We ran PBEsol on a sheet of CoSO in P3m1 (2 layers) (remark: doubtful) and found that its vacuum work function is 5.53 eV.

We ran LDA on the (001) rock-salt columbium carbide surface (11.2 Å thick layer) and found that its vacuum work function is 4.03 eV. Experiment gives NbC (Fm-3m) a work function of 4.02 eV (298 K).

We ran r²SCAN on a freestanding sheet of 1T-titanium(IV) telluride in P-3m1 (1L) and found that its vacuum work function is 4.92 eV. In experiments on TiTe2 (1T-CdI2 type, P-3m1), the work function is 5.5 eV ((001) face, very-low-energy electron diffraction).

When the (100) surface of LaCuSb2 in P4/nmm (6.6 Å film) is calculated with PBE+D3, the vacuum work function is 4.02 eV.

When the (100) Sr2Pt2Cd surface in Immm (6.8 Å thick layer) is calculated with PBEsol, the vacuum work function is 3.26 eV.

We ran LDA on the (100) Co2Sb surface in P4/nmm (5.6 Å thick layer) and found that its vacuum work function is 4.57 eV.

We ran PBE on the (10-10) TiMoN2 surface in P-3m1 (5.0 Å thick layer) and found that its vacuum work function is 4.30 eV.

We ran PBEsol on the (110) LaIrP surface in I41md (4.4 Å thick layer) and found that its vacuum work function is 2.95 eV.

We ran PBEsol on the (11-20) WC-type zirconium monotelluride surface (11.4 Å thick layer) and found that its vacuum work function is 3.72 eV.

We ran vdW-DF2 on a freestanding sheet of Hf3S2Se2Te2 in C2/m (1L) and found that its vacuum work function is 5.03 eV.

We ran PBE on the (001) surface of MoGe2 in Pnma (12.8 Å film) and found that its vacuum work function is 4.00 eV.

When the (100) CaPd2As2 surface in I4/mmm (4.3 Å thick layer) is calculated with PBEsol, the vacuum work function is 4.20 eV.

We ran PBEsol on the (110) CsCl-type TiZn surface (13.2 Å thick layer) and found that its vacuum work function is 4.63 eV.

When the (100) WRuN surface in P4/nmm (5.7 Å thick layer) is calculated with PBE+rVV10L (remark: doubtful: the cells may differ in a second way, such as a distortion that only some of them made, so their differences needn't come from the stated change), the vacuum work function is 5.05 eV.

We ran PBEsol on the (001) surface of CrB-type CaSi in Cmcm (5.8 Å film) and found that its vacuum work function is 3.53 eV.

We ran LDA on the (100) In6Al surface in C2/m (11.7 Å thick layer) and found that its vacuum work function is 4.12 eV.

We ran PBEsol on the (110) RuNiSi2 surface in P4/mmm (4.1 Å thick layer) and found that its vacuum work function is 5.04 eV.

When the (110) ScHfCu2 surface in P4/mmm (11.3 Å thick layer) is calculated with PBEsol, the vacuum work function is 3.78 eV.

When a (111) slab of TiPt3 (t ≈ 9 Å, outermost Pt atoms replaced with Ir) is calculated with vdW-DF-cx, the vacuum work function is 5.12 eV.

We ran HSE06 on As_Se (next to 3 Sb) in a sheet of GeSb2Se4 (+2.4% in-plane biaxial strain, 25% As doping) (remark: doubtful) and found that its vacuum work function is 6.07 eV.

When a freestanding sheet of PTaC2 in P3m1 (1L) is calculated with LDA (remark: doubtful), the vacuum work function is 6.11 eV.

We ran r2SCAN+rVV10 on the (111) face of W (wolfram) in Im-3m (7.3 Å thick layer) and found that its vacuum work function is 4.42 eV. When the (111) surface of W (Im-3m) is measured, the work function is 4.4 eV (bcc, single crystal, (111) face, thermionic emission).

When a sheet of Sn3S2Se3Te in Cm (2 layers) is calculated with LDA (remark: doubtful), the vacuum work function is 5.62 eV.

We ran PBE on the (11-20) HfMoN2 surface in P-6m2 (7.3 Å thick layer) and found that its vacuum work function is 3.19 eV.

We ran LDA on the (010) CoFe surface in P21/m (11.8 Å thick layer) and found that its vacuum work function is 5.17 eV.

When the (0001) W3Mo surface in R-3m (5.5 Å thick layer) is calculated with r²SCAN, the vacuum work function is 4.17 eV.

When the (010) ZrTiSi2 surface in Pmc21 (10.3 Å thick layer) is calculated with r²SCAN, the vacuum work function is 3.77 eV.

We ran BLYP on the (110) surface of CdO in Fm-3m (6.6 Å film) (remark: doubtful) and found that its vacuum work function is 4.91 eV.

We ran PBE on the (110) RuIr surface in P4/mmm (9.5 Å thick layer) and found that its vacuum work function is 4.85 eV.

When the (10-10) V3CN2 surface in P-3m1 (5.1 Å thick layer) is calculated with PBE, the vacuum work function is 4.31 eV.

We ran PBE on the (110) LuAuSn surface in F-43m (7.0 Å thick layer) and found that its vacuum work function is 3.80 eV.

When the (100) surface of TiSi in Cmmm (7.2 Å film) is calculated with PBE, the vacuum work function is 3.96 eV.